r2SCAN shifted to the HSE06 gap run on tetragonal Ca₂AlRuO₆ [P4/mmm, no. 123] finished: refractive index extrapolated to infinite wavelength = 2.51, ε_∞ = 6.30, n(589 nm) = 2.98, static electronic birefringence = 0.007, refractive-index anisotropy at 589 nm = 0.124, photon energy at which the direct absorption coefficient reaches 1 μm⁻¹ = 2.47 eV
r2SCAN+U shifted to the HSE06 gap run on Ba4YFe3O12 [P-1] finished: refractive index extrapolated to infinite wavelength = 2.33, ε_∞ = 5.43, n(589 nm) = 2.61, static electronic birefringence = 0.260, refractive-index anisotropy at 589 nm = 0.469, photon energy at which the direct absorption coefficient reaches 1 μm⁻¹ = 1.80 eV
r2SCAN+rVV10 shifted to the HSE06 gap run on orthorhombic AgN₂Br [Amm2, no. 38] finished: refractive index extrapolated to infinite wavelength = 1.76, ε_∞ = 3.11, n(589 nm) = 1.82, static electronic birefringence = 0.299, refractive-index anisotropy at 589 nm = 0.348, V_d = 17
r2SCAN shifted to the HSE06 gap run on rhombohedral KAuF₆ (potassium hexafluoroaurate(V)) [R-3m, no. 166] finished: refractive index extrapolated to infinite wavelength = 1.68, ε_∞ = 2.84, n(589 nm) = 1.72, static electronic birefringence = 0.049, refractive-index anisotropy at 589 nm = 0.053, V_d = 28
r2SCAN shifted to the HSE06 gap run on monoclinic SrTiV₂O₈ [C2/m, no. 12] finished: refractive index extrapolated to infinite wavelength = 2.06, ε_∞ = 4.23, n(589 nm) = 2.13, static electronic birefringence = 0.036, refractive-index anisotropy at 589 nm = 0.031, V_d = 19
r2SCAN shifted to the HSE06 gap run on Rb2PtF6 [P-3m1] finished: refractive index extrapolated to infinite wavelength = 1.58, ε_∞ = 2.51, n(589 nm) = 1.60, static electronic birefringence = 0.029, refractive-index anisotropy at 589 nm = 0.031, V_d = 56; vs measured: refractive index = 1.542 (powder, at 589 nm, in the basal plane, grain immersion in white light)
r2SCAN shifted to the HSE06 gap run on Cs3Rh2O4 [Cmcm] finished: refractive index extrapolated to infinite wavelength = 2.64, ε_∞ = 6.99, static electronic birefringence = 1.555, refractive-index anisotropy at 589 nm = 0.368, photon energy at which the direct absorption coefficient reaches 1 μm⁻¹ = 1.47 eV, calculated absorption edge offset above E_g = 0.11 eV
r2SCAN+U+rVV10 shifted to the HSE06 gap run on monoclinic KNaCoBr₄ [P2₁/m, no. 11] finished: refractive index extrapolated to infinite wavelength = 1.73, ε_∞ = 2.99, n(589 nm) = 1.76, static electronic birefringence = 0.014, refractive-index anisotropy at 589 nm = 0.015, V_d = 31